PrAlO3 [R-3c]
functional: revPBE+D3
remark: 4f levels left out
calculated bandgap: 4.2 eV

AuCu3-type YPd3
functional: PET-OMATPES (a learned potential that was trained on r2SCAN), at its own relaxed structure and not DFT's
formation energy: -0.9 eV/atom
expt.: formation enthalpy = -316 kJ/mol (give or take 0.067, by direct synthesis calorimetry)

trigonal iron diiodide (FeI2) [P-3m1]
functional: revPBE
remark: it relaxed far from the starting structure
magnetization M: 1.3 Bohr magnetons per atom

cubanite (CuFe2S3)
functional: LAK
formation energy: -0.6 eV/atom

C15 ZrV2 [Fd-3m]
functional: GGA-PBEsol
formation energy: 0.0 eV/atom

hexagonal PrNi5 [P6/mmm]
functional: optB86b-vdW
average volume per atom: 14 Å3/atom
expt.: volume = 14.12 Å³/atom (diffraction)

GdRh [Pm-3m]
functional: RPBE
formation energy: -0.8 eV/atom
expt.: formation enthalpy = -144.8 kJ/mol (powder, direct synthesis calorimetry)

AgAuTe4 [P2/c]
functional: MS2
calculated bandgap: 0.0 eV
expt.: band gap = 0 eV (metallic, no gap)

monoclinic InSb2Se4Br [C2/m]
functional: vdW-DF2
formation energy: -0.4 eV/atom

hemimorphite (Zn4Si2O7(OH)2·H2O)
functional: BEEF-vdW
average volume per atom: 12 Å3/atom
expt.: volume = 11.48 Å³/atom (diffraction)

tetragonal lithium yttrium fluoride
functional: HSE
calculated bandgap: 10.3 eV
expt.: optical gap = 10.5 eV (host band transition energy)

FeSiO3 [Pbca]
functional: GGA-PBEsol
remark: it relaxed far from the starting structure
μ_spin(Fe): 3.35 μ_B

iridarsenite (IrAs2) [P21/c]
functional: HSE
calculated bandgap: 1.4 eV
expt.: optical gap = 1.0 eV (300 K, direct, approximate)

monoclinic NaBa2Cu3S5 [C2/m], structure from r2SCAN relaxation
functional: LC-ωPBE
calculated smallest valence-to-conduction band separation at the same k-point: 7.06 eV

tetragonal dodecacalcium hepta-aluminate (Ca12Al14O33) [I-4]
functional: vdW-DF3-opt2
average volume per atom: 15 Å3/atom

lithium strontium hexafluoroaluminate (LiSAF)
functional: optB86b-vdW
a-axis length: 5.100 Å
c-axis length: 10.261 Å
expt.: a = 5.084, c = 10.21 Å (LiCaAlF6 type)

scheelite-type barium molybdate(VI)
functional: r2SCAN+D3
remark: without LO-TO splitting
ω_max(Γ): 910 cm^-1
expt.: highest zone-centre phonon = 892 cm⁻¹ (spontaneous Raman)

inverse spinel diiron nickel tetraoxide [Imma]
functional: r²SCAN
average volume per atom: 10 Å3/atom

zircon-type terbium orthovanadate
functional: HSE
orientation-averaged shear modulus G: 53.2 GPa
orientation-averaged Young's modulus: 141 GPa
ν (polycrystalline): 0.329
elastic modulus C11: 248 GPa
elastic modulus C12: 45.4 GPa
elastic modulus C13: 87.9 GPa
expt.: C11 = 240 GPa, C12 = 55 GPa

Ti2CS MAX phase
functional: r2SCAN+D3
longitudinal velocity of sound: 9.10 km s⁻¹
transverse acoustic velocity: 5.58 km s⁻¹
Debye temp.: 793 K
expt.: longitudinal speed of sound = 8.2 km/s (hexagonal 211 MAX phase, ceramic, 300 K, ultrasonic echo-pulse), transverse speed of sound = 5200 m/s (polycrystal), Debye temperature = 611 K (211 MAX phase, calorimetric)

Th2Se5 [Pbcn]
functional: r2SCAN+rVV10
energy required to separate the solid into free neutral atoms: 5.54 eV/atom

orthorhombic CePt [Cmcm]
functional: r2SCAN+D3
μ_spin(Ce): 0.91 μ_B

CuInTe2 [I-42d]
functional: vdW-DF3-opt2
elastic modulus C33: 61.8 GPa
elastic modulus C44: 26.0 GPa
elastic modulus C66: 26.6 GPa

hexagonal beryllium (Be) [P6_3/mmc]
functional: PET-OMat, harmonic, on a structure that the potential relaxed and DFT didn't
remark: the same as without the splitting, since it has no polar mode
highest Γ phonon frequency (with NAC): 726 cm^-1

orthorhombic Sr4V2O4(Se2O5)(SeO3)4 [Fdd2]
functional: rVV10
average volume per atom: 15 Å3/atom
expt.: volume = 14.90 Å³/atom (296 K, diffraction)

orthorhombic germanium(II) sulfide [Pnma]
functional: r2SCAN+D3
remark: D3 may have made this false
a-axis length: 10.697 Å
b: 3.598 Å
c-axis length: 4.487 Å
expt.: a = 10.44, b = 3.65, c = 4.3 Å (diffraction, on the paper's own axes)

Cu2O(SO4) [C2/m]
functional: LDA
a-axis length: 9.135 Å
b: 6.197 Å
c-axis length: 7.526 Å
crystallographic angle β: 121.93 degrees
expt.: a = 9.355, b = 6.312, c = 7.628 Å (monoclinic dolerophanite, C2/m setting, x-ray diffraction, on the paper's own axes)

zero-dimensional perovskite tetracesium lead hexabromide [R-3c]
functional: PBEsol, harmonic, on the crystal relaxed again in that
highest Γ phonon frequency (with NAC): 128 cm^-1

NbCo3 [P63mc]
functional: PET-OMat (a learned potential that was trained on PBE), at its own relaxed structure and not DFT's
formation energy: -0.1 eV/atom
expt.: NbCo3 (phase not stated): formation enthalpy = -14.1 kcal/mol (298 K)

CsCl-type thallous bromide
functional: BEEF-vdW, with its ensemble's spread
formation energy: -0.9 eV/atom
expt.: formation enthalpy = -173.2 kJ/mol (298.15 K)

FePS3 [C2/m]
functional: r2SCANh
average volume per atom: 21 Å3/atom
expt.: volume = 19.57 Å³/atom (diffraction)

full-Heusler Fe2MnSi
functional: PBE0
μ_spin(Fe): 2.69 μ_B
μ_spin(Mn): 3.85 μ_B
expt.: ordered moment = 2.3 μB (L2_1 full Heusler, for Mn, neutron diffraction)